DFT results

chalcopyrite silver indium selenide (No. 122), Pb substitutional on In, on 1 of 8 sublattice sites
functional: revPBE
remark: doubtful: it includes the strain energy of another functional's geometry
energy of substitution: 0.85 eV

pyrite palladium diselenide, (100) facet, 6.3 Å thin film
functional: PW91
electronic DOS in a window of about ±0.2 eV centered on the Fermi energy: 0.253 states/eV per atom

hafnium oxide (No. 18)
functional: PBEsol
lattice parameter a: 5.092 angstrom
b-axis length: 5.131 angstrom
unit-cell parameter c: 4.876 angstrom
crystal density: 10.97 g cm⁻³
average nearest-neighbor distance: 2.045 angstrom
separation of the closest pair of atoms: 1.997 angstrom
experiment: HfO2 (tetragonal, P42/nmc): density 10010 kg/m³

Al4N3F3 (C2)
functional: PET-MAD-S 1.6 (machine-learned potential)
E_f: -2.19 eV per atom

silicon carbide (No. 45)
functional: PBEsol
remark: doubtful: it includes the strain energy of another functional's geometry
E_f: 0.38 eV per atom
experiment: SiC (β, cubic, F-43m): formation enthalpy -65.3 kJ/mol (298 K)

MnP-type palladium monogermanide, (010) facet, 5.4 Å thin film
functional: PBE
remark: doubtful: it includes the strain energy of another functional's geometry
surface energy σ: 1.06 J/m^2

Bi₂Sb₄Te₅Se (No. 156)
functional: r2SCAN+D3(BJ)
remark: doubtful: it includes the strain energy of another functional's geometry
E_f: -0.15 eV per atom

ReVSe₂S₂, nanosheet
functional: LDA
remark: doubtful
E_vac − E_CBM: 4.41 eV

B11 TiAg (P4/nmm), (100) surface, 5.7 Å film
functional: RPBE
computed energy band gap: 0.00 eV

YNbO4 (P2/c), (001) surface, 10.5 Å film
functional: rVV10
computed direct band gap: 3.685 eV
experiment: bulk YNbO4 (monoclinic fergusonite, C2/c): band gap 4.55 eV (powder, UV-vis diffuse reflectance)

GaInSSe (No. 160)
functional: LDA
E_f: -0.55 eV per atom

germanium telluride (No. 72), nanosheet, 1-layer
functional: rev-vdW-DF2
energy of cleavage: 0.16 J/m^2

CaAlSi, (11-20) film, about 10 Å thick (on the ordered crystal's own axes), with Ba for the outermost Ca
functional: PBE+D4
electronic DOS in a window of about ±0.2 eV centered on the Fermi energy: 0.483 states/eV per atom

CuPt-ordered InGaP2 (R3m), (11-20) surface, 6.0 Å film
functional: LDA
remark: doubtful: it includes the strain energy of another functional's geometry
surface energy σ: 0.88 J/m^2

Sn₂ZrHfSe₈ (No. 12)
functional: PBE
E_f: -0.79 eV per atom

TiZrGe₂Si₂ (No. 5), (100) facet, 8.7 Å thin film
functional: PET-MAD-S 1.6 (machine-learned potential)
surface energy σ: 1.42 J/m^2

Al₂Ga₂InSb₅ (No. 8)
functional: r2SCAN
direction-averaged hole mass m_h (harmonic mean): 0.099 m₀

InGaAl2N4 (Pm), neutral N vacancy (site 3 of 4), 32-atom cell
functional: PBEsol
remark: doubtful
total spin magnetic moment of the cell: 0.190 μ_B
maximum atom-resolved spin moment: 0.028 μ_B

GeSi5N8 (I-4), neutral Si vacancy (site 2 of 2), 28-atom cell
functional: PBE
avg. 1NN radial relaxation around the defect (+ outward, − inward): 0.124 angstrom
maximum displacement of a host atom from its unrelaxed position: 0.200 angstrom

PbCdSe₂ (No. 123)
functional: PET-OMAD-S (machine-learned potential)
cell volume per atom: 25.5 Å3/atom

MoNb₂CN₂ (No. 187), (112̄0) facet, 7.4 Å thin film
functional: rev-vdW-DF2
electronic DOS in a window of about ±0.2 eV centered on the Fermi energy: 0.613 states/eV per atom

InSc₂Y₂N₅ (No. 166)
functional: AM05
remark: doubtful: it includes the strain energy of another functional's geometry
E_f: -1.40 eV per atom

rhombohedral indium monoselenide, Ga substitutional on In (site 1 of 2), on 1 of 14 sublattice sites
functional: PBE+D3
remark: doubtful: it includes the strain energy of another functional's geometry
energy of substitution: -0.08 eV

PtCoSi₂ (No. 26)
functional: PBEsol
cell volume per atom: 13.1 Å3/atom

AgKBr₂ (No. 164), (101̄0) facet, 3.7 Å thin film
functional: PBE+D3
remark: doubtful: it includes the strain energy of another functional's geometry
surface energy σ: 0.26 J/m^2

WNbSe₄ (No. 187), Mo substitutional on W, on 1 of 4 sublattice sites
functional: PET-OMat-S (machine-learned potential)
remark: doubtful: it includes the strain energy of another functional's geometry
energy of substitution: -0.36 eV

NiPd (No. 166), (112̄0) facet, 8.0 Å thin film
functional: PBEsol
electronic DOS in a window of about ±0.2 eV centered on the Fermi energy: 1.653 states/eV per atom
spin polarisation near the Fermi level: -78.36 %
maximum atom-resolved spin moment: 0.907 μ_B

W (Im-3m), (111) surface, 7.3 Å film
functional: PBEsol
surface energy σ: 4.06 J/m^2
experiment: W (Im-3m): mean surface energy 2.9 J/m² (crystal-vapour)

SnSi₅C₆ (No. 156), Ge substitutional on Si (site 2 of 5), on 1 of 20 sublattice sites
functional: HSE06@PBE
computed largest E_g near the Fermi energy: 1.631 eV
computed gap between the highest occupied and lowest unoccupied levels: 1.631 eV

rock-salt cesium iodide, (001) facet, 7.6 Å thin film
functional: HSE06@PBE
computed energy band gap: 4.88 eV
experiment: bulk CsI (CsCl type, Pm-3m): band gap 6.1 eV

Sc2GeHfO7 (Cm), (010) surface, 4.4 Å film
functional: r2SCAN+rVV10
remark: doubtful: it includes the strain energy of another functional's geometry
surface energy σ: 1.54 J/m^2

SrSbSe₃ (No. 148)
functional: HSE06@PBE
computed energy band gap: 1.94 eV